| formula | space group | functional | result | lab value |
|---|---|---|---|---|
| Gd2HgO4 | C2/m | HSE06 | computed smallest valence-to-conduction band separation at the same k-point 3.78 eV; computed SOC-corrected band gap 3.71 eV | - |
| CsAgP2O6 | P21/c | HSE06 | computed smallest valence-to-conduction band separation at the same k-point 4.77 eV; computed SOC-corrected band gap 4.72 eV | - |
| AgBSe2 | I-42d | GW (G0W0@r²SCAN) | computed smallest valence-to-conduction band separation at the same k-point 2.81 eV; quasiparticle weight at the valence band maximum 0.78; quasiparticle weight at the conduction band minimum 0.80; computed SOC-corrected band gap 2.78 eV; computed min. direct gap (incl. SOC) 2.78 eV | - |
| Y3PS6 | Cmc21 | HSE06 | computed smallest valence-to-conduction band separation at the same k-point 2.62 eV; computed SOC-corrected band gap 2.43 eV | - |
| Rb3As | P63/mmc | HSE06 | computed smallest valence-to-conduction band separation at the same k-point 0.56 eV; computed SOC-corrected band gap 0.39 eV; computed min. direct gap (incl. SOC) 0.54 eV | - |
| Bi3InS6 | Cmc21 | HSE06 | computed smallest valence-to-conduction band separation at the same k-point 2.23 eV; computed SOC-corrected band gap 1.46 eV; computed min. direct gap (incl. SOC) 1.54 eV | - |
| C10H16Cl4N6Pd | P-1 | HSE06 | computed smallest valence-to-conduction band separation at the same k-point 2.48 eV; computed SOC-corrected band gap 2.38 eV | - |
| CuTaS3 | P21/m | HSE06 | computed smallest valence-to-conduction band separation at the same k-point 0.99 eV; computed SOC-corrected band gap 0.85 eV; computed min. direct gap (incl. SOC) 0.99 eV | CuTaS3 (Pnma): optical gap = 1.0 eV (roughly, at an unstated temperature, by diffuse reflectance, on a powder), band gap = 1.24 eV (photoluminescence) |
| C7H7MgNO6 | C2/c | HSE06 | computed smallest valence-to-conduction band separation at the same k-point 4.94 eV; computed SOC-corrected band gap 4.91 eV | - |
| Ag2ThBr8 | C2/m | HSE06 | computed smallest valence-to-conduction band separation at the same k-point 2.72 eV; computed SOC-corrected band gap 2.69 eV; computed min. direct gap (incl. SOC) 2.69 eV | - |
| Ba3YRu2O9 | P63/mmc | HSE06 | computed smallest valence-to-conduction band separation at the same k-point 1.72 eV | - |
| Fe3VSb2(PO4)6 | P1 | r²SCAN+U | computed smallest valence-to-conduction band separation at the same k-point 1.27 eV; computed SOC-corrected band gap 1.23 eV | - |
| C11H11Fe2NO7S2 | P-1 | r²SCAN+rVV10 | computed smallest valence-to-conduction band separation at the same k-point 2.48 eV | - |
| Na2TlPuI6 | R3 | HSE06 | computed smallest valence-to-conduction band separation at the same k-point 2.66 eV | - |
| Cs2TcOBr5 | I4mm | HSE06 | computed smallest valence-to-conduction band separation at the same k-point 2.12 eV; computed SOC-corrected band gap 2.12 eV | - |
| Ba3CoSn2O9 | P-3m1 | HSE06 | computed smallest valence-to-conduction band separation at the same k-point 1.62 eV; computed SOC-corrected band gap 1.58 eV | - |